Calculated properties

With DFT-LDA, we obtain for Al4 S1 Se1 Si2 (#1) (remark: doubtful: it includes the strain energy of another functional's geometry) a relative energy vs. I-4 ordering of 41.95 meV per atom. Calculations on Ba1 Bi2 Ca2 O1 Sr1 (#107) with r²SCAN yield a second-order elastic constant C$_{33}$ of 59.36 GPa, a second-order elastic constant C$_{44}$ of 22.57 GPa, a Hill-averaged Poisson ratio of 0.221, an aggregate compressional wave velocity V$_P$ of 3.665 km s⁻¹, a v$_t$ (polycrystal) of 2.194 km s⁻¹ and a Debye temperature derived from elastic moduli of 231.7 K. Calculations on Nb2IrGe2 (P4/mbm) with r²SCAN yield an E$_f$ of -0.39 eV/atom. Calculations on Co3Ge (Pm-3m) with GGA-PBEsol yield a bulk modulus K of 148 GPa. Calculations on Ga2In5As2Sb5 (R3m) with GGA-PBEsol yield an E$_f$ of -0.10 eV/atom. With r²SCAN+D3(BJ), we obtain for Br3 V1 (#12) a volume of 27.1 A^3/atom. Calculations on Fe1 O6 Pb2 Ta1 (#25) (+2% uniaxial strain along [001], other dimensions held) with HSE12s (remark: not the ground state) yield a largest atomic spin magnetic moment of 4.315 μ_B. Measurements on unstrained Fe1 O6 Pb2 Ta1 (alloy, R3m) find an ordered moment of 3.08 μB (for Fe, 10 K, neutron powder diffraction). With r²SCAN, we obtain for LiCo2SbSe4 (I-42m) (-1% biaxial strain in the (001) plane) a density of states N(E) averaged over approximately E$_F$ ± 0.2 eV of 0.808 states/eV per atom, an energy difference ΔE with respect to the unstrained lattice of 0.656 meV per atom and a direction-averaged in-plane stress σ$_{ip}$ (positive for tension) of -0.471 GPa. Calculations on La3 Mg3 Pd1 Pt2 (#189) with DFT-LDA yield a density of states N(E) averaged over approximately E$_F$ ± 0.2 eV of 0.753 states/eV per atom. Calculations on In5Te6 (C2/m) (-1.5% biaxial strain in the (010) plane) with r²SCAN yield a density of states N(E) averaged over approximately E$_F$ ± 0.4 eV of 0.291 states/eV per atom, an energy difference ΔE with respect to the unstrained lattice of 3.239 meV per atom and a direction-averaged in-plane stress σ$_{ip}$ (positive for tension) of -1.100 GPa. With r²SCAN, we obtain for La1 Ni1 Ru1 Sn2 (#129) a density of states N(E) averaged over approximately E$_F$ ± 0.2 eV of 0.532 states/eV per atom. Calculations on Au4Si (I4/m) with BEEF-vdW yield an E$_f$ of 0.14 eV/atom. With PBEsol+SOC, we obtain for ErSH (P-6m2) a density of states N(E) averaged over approximately E$_F$ ± 0.2 eV of 1.992 states/eV per atom, a largest atomic spin magnetic moment of 2.620 μ_B and a largest absolute orbital contribution to an atom's magnetic moment of 3.353 μ_B. Calculations on I2 O1 Se1 (#14) (at 1 GPa) with CAM-B3LYP yield a calculated band-gap energy of 4.59 eV. With r²SCAN, we obtain for Pb3 S7 Zn4 (#8) a calculated band-gap energy of 1.30 eV. With GGA-PBEsol, we obtain for SnGeSe2 (P4/mmm) a second-order elastic constant C$_{44}$ of 23.02 GPa, a Hill-averaged Poisson ratio of 0.236, an aggregate compressional wave velocity V$_P$ of 4.296 km s⁻¹, a v$_t$ (polycrystal) of 2.526 km s⁻¹ and a Debye temperature derived from elastic moduli of 289.0 K. Calculations on Mg1 O3 V1 (#63) (-3% biaxial strain in the (010) plane) with rSCAN yield a reflectance at 589 nm of 16.07 %, a real part of the complex refractive index at 589 nm of 2.314, an imaginary part of the refractive index at 589 nm of 0.214, a real part of the complex refractive index at 193 nm of 1.919 and an imaginary part of the refractive index at 193 nm of 0.964. Calculations on La1 O1 Se2 Te1 (#129) (+2.25% biaxial strain in the (001) plane) with HSE yield a calculated band-gap energy of 0.00 eV. With GGA-PBEsol, we obtain for Al4 Co1 Mn1 Ni2 (#123) a bulk modulus K of 180 GPa. With r²SCAN, we obtain for Ca2SnO4 (Pbam) (+3% biaxial strain in the (001) plane) a calculated band-gap energy of 3.33 eV. Experimentally, unstrained Ca2SnO4 (Pbam) has a band gap of 5.05 eV. With GGA-PBEsol, we obtain for Ca1 Fe1 O6 Sb2 (#146) an E$_f$ of -1.65 eV/atom. With DFT-LDA, we obtain for Ga2 Mg6 Zn1 (#189) a density of states N(E) averaged over approximately E$_F$ ± 0.2 eV of 0.463 states/eV per atom. With PBEsol+DMFT, we obtain for Cd2 Mg1 Pd5 (#139) a maximum long-time d-shell magnetic moment in the paramagnetic phase of 0.011 μ_B, a largest instantaneous d-electron local moment of 0.516 μ_B and a quasiparticle mass renormalisation of 1.004. Calculations on Ba4 O7 S1 Sn2 (#12) with HISS+SOC yield a calculated band-gap energy of 3.98 eV. With SCAN+rVV10, we obtain for β1-Cu3Al (Fm-3m) (-0.75% biaxial strain in the (110) plane) a calculated band-gap energy of 0.00 eV. Calculations on Be3 S4 Te2 Zn3 (#156) (-1.5% biaxial strain in the (0001) plane) with HSE yield a calculated band-gap energy of 2.33 eV. With HSE06+D3, we obtain for Ge1 In1 Te3 (#148) (-4.5% biaxial strain in the (0001) plane, other dimensions held) a calculated band-gap energy of 0.60 eV. Calculations on Hg3 Mg1 S1 Se3 (#156) with GGA-PBEsol yield an E$_f$ of -0.43 eV/atom. With r²SCAN+rVV10, we obtain for MnNiSeS (Pmm2) (+1% uniaxial strain along [010]) an a-axis length of 3.583 Å, a lattice parameter b of 3.659 Å, a lattice parameter c of 5.244 Å, a mass density of 5.425 g/cc, an average nearest-neighbor distance ⟨d$_{NN}$⟩ of 2.206 Å and a shortest Ni–X distance (X in the first shell) of 2.181 Å. With r²SCAN, we obtain for ordered Hf$_{0.75}$Zr$_{0.25}$O$_2$ (#38) (+3% biaxial strain in the (001) plane, other dimensions held) a calculated direct band gap of 4.580 eV. With DFT-LDA, we obtain for Ir1 Ni3 Ru4 (#10) a volume of 12.3 A^3/atom. With r²SCAN, we obtain for Ac1 Bi2 Li2 Na1 (#164) an a-axis length of 4.879 Å, a lattice parameter c of 7.946 Å, a mass density of 6.911 g/cc and an average nearest-neighbor distance ⟨d$_{NN}$⟩ of 3.032 Å.